Computed values

Crystal, Symmetry, Case, Functional, Remark, Result, experiment
RuNi, R-3m, -, MACE-MPA-0 (machine-learned potential), -, V/N 12.6 Å3/atom, -
rhombohedral KMoSO, "R3m, #160", -, WC, -, computed energy band gap 0.00 eV, -
stannite-type Cu2ZnSnS4, -, -2% [001] uniaxial strain, MACE-MPA-0 (machine-learned potential), -, V/N 20.3 Å3/atom, "unstrained Cu2ZnSnS4 (I-4): volume = 20.02 Å³/atom (293 K, diffraction)"
hexagonal ScN, "P63/mmc, #194", input structure in space group P63/mmc, r2SCAN meta-GGA, doubtful: it includes the strain energy of another functional's geometry, relative energy (rocksalt phase = 0) 283.3 meV atom⁻¹, -